We ran HSE06 on Sc3In3Te4I4 [No. 160] and found that its calculated band gap Eg is 0.84 eV.
We ran r2SCAN on PdSn4 [No. 68] and found that its calculated band gap Eg is 0.00 eV.
We ran HSE06 on Li2Zn2Ga2AsP3 [No. 115] and found that its calculated band gap Eg is 1.55 eV.
When Al17P6 [P-4m2] is calculated with r2SCAN, the calculated band gap Eg is 0.00 eV.
When Ge2Te3 [No. 162] is calculated with r2SCAN, the calculated band gap Eg is 0.00 eV.
When SrIn2P2 [No. 194] is calculated with G0W0 with spin-orbit coupling, the calculated band gap Eg is 1.12 eV.
When CaPb4Te5 [No. 12] is calculated with HSE06, the calculated band gap Eg is 1.55 eV.
We ran HSE06 on HfTe5 [Cmcm] and found that its calculated band gap Eg is 0.00 eV. In the lab, it shows a band gap of 0.03 eV (single crystal, Arrhenius fit of resistivity).